Computed values

DFT-PBE run on V2Al [P42/mnm, #136], -1.2% biaxial strain in the (001) plane finished: volume = 13.8 Å³/atom
r2SCAN+D4 run on Hg5Se4Te [I-4m2], +2% uniaxial strain along [001] finished: volume = 30.4 Å³/atom
PET-OMAD-S (machine-learned potential) run on simple cubic elemental antimony finished: volume = 28.7 Å³/atom [experiment: volume = 31.55 Å³/atom (diffraction)]
DFT-r2SCAN run on B2 LaHg finished: volume = 29.7 Å³/atom [experiment: volume = 28.85 Å³/atom (diffraction)]